Magnéli phase V5O9 (P-1): theory against experiment

Band gap: calculated: PBEsol with its own U and V, on the r2SCAN+U structure 1.72 eV; PBE0 2.24 eV; PBEsol-1/2, on the r2SCAN+U structure 0.00 eV; DFT-HSE06 0.84 eV; r2SCAN+U 0.00 eV; DFT-PBEsol 0.00 eV; vdW-DF3-opt2 0.00 eV; DFT-r2SCAN 0.00 eV; SCAN 0.00 eV; AM05 0.00 eV; DFT-PBE 0.00 eV; BLYP 0.00 eV; DFT (LDA) 0.00 eV; r2SCAN+D4 0.00 eV | experiment: 0.2 eV
Curie-Weiss temperature: calculated: DFT-r2SCAN 704 K | experiment: -18 K (fit above the metal-insulator transition)
Formation energy: calculated: DFT-HSE06 -2.654 eV/atom; HSEsol -2.706 eV/atom; revTPSS -2.373 eV/atom; DFT-PBEsol -2.429 eV/atom; DFT-PBE -2.347 eV/atom; SCAN -2.706 eV/atom; revPBE+D3 -2.199 eV/atom; HSE06+D3 -2.602 eV/atom; DFT-r2SCAN -2.67 eV/atom; r2SCAN+D4 -2.719 eV/atom; DFT (LDA) -2.685 eV/atom; PBE0 -2.69 eV/atom; optB86b-vdW -2.535 eV/atom; r2SCAN+D3 -2.671 eV/atom | experiment: -3393 kJ/mol, or -2.512 eV/atom (formation enthalpy, powder, 298.15 K, combustion calorimetry); -3380.4 kJ/mol, or -2.5025 eV/atom (formation enthalpy, 298 K)